compound	space group	case	experiment	method	remark	result
AgCu2Sn	F-43m	-	-	DFT-PBE	-	density of states within about 0.2 eV of the Fermi level 0.232 states/eV per atom; mean Fermi velocity 11.42 10⁵ m/s
MoWS2Se2	P3m1	-	-	PW91	doubtful: it includes the strain energy of another functional's geometry	formation energy -0.7 eV per atom
Ga2PAs	P3m1	under 4.5 GPa	-	PBE+D3(BJ)	without LO-TO splitting	highest zone-center phonon 381 cm⁻¹
PbSi4C5	R3m	-	-	DFT (LDA)	-	hole mass (harmonic mean over directions) 0.612 m_e
TaWS2Se2	P3m1	-	-	r2SCAN+D3(BJ)	-	formation energy -0.9 eV per atom
β-quartz GeO2	P6222	at 3 GPa	GeO2 (rutile, P42/mnm) at ambient pressure: band gap 4.6 eV (single crystal, spectroscopic ellipsometry)	DFT-PBE	-	computed band gap 3.4 eV
InGa2AlO6	R3	+0.5% uniaxial strain along [1-100]	-	DFT-PBEsol	doubtful	hole mass (harmonic mean over directions) 1.623 m_e
La2CoCuSb4 (lanthanum cobalt copper antimonide)	P-4m2	+1.5% isotropic strain within the (001) plane	-	DFT-PBEsol	-	volume 24 Å³ per atom
Mn2CoCuGe2 (manganese cobalt copper germanide)	P-6m2	-	-	MACE-MPA-0 (machine-learned potential)	-	elastic constant C44 40.33 GPa; Poisson's ratio (Hill average) 0.302; longitudinal speed of sound in a polycrystal 4.910 km/s; transverse speed of sound in a polycrystal 2.615 km/s; elastic Debye temperature 368.0 K
MgZn3S3Se	Pm	-	-	GLLB-SC	-	hole mass (harmonic mean over directions) 0.468 m_e
anatase TiO2	I4_1/amd	-	-	optB86b-vdW	-	lowest optical phonon at the zone centre (negative if imaginary) 135.9 cm⁻¹
Na3OCl	Pm-3m	+2% biaxial strain in the (001) plane	-	DFT-PBE	-	computed smallest direct gap 2.210 eV
4H-SiC	-	-	SiC (3C, F-43m): smallest direct gap 6.0 eV (298 K)	GW (G₀W₀@PBE)	-	computed smallest direct gap 4.274 eV
Ge2CO2	-	sheet, -3% biaxial strain in its plane	-	DFT-PBEsol	-	energy relative to the unstrained cell 22.05 meV/atom; mean in-plane stress, positive in tension -6.295 N/m
HfZrSe4 (hafnium zirconium selenide)	P-3m1	-1% isotropic strain within the (0001) plane	-	PBE+D3(BJ)	-	lattice constant a 3.689 Å; lattice constant c 12.15 Å; density 6.793 g/cm³; mean distance to the nearest neighbour 2.668 Å; shortest distance from Se to its first shell of neighbours 2.664 Å; longest distance from Se to its first shell of neighbours 2.673 Å
GeSc2Se2Te2	I-4m2	uniaxially strained by +2.25% along [100]	-	DFT-PBE	-	energy relative to the unstrained cell 4.308 meV/atom; uniaxial stress, positive in tension 2.373 GPa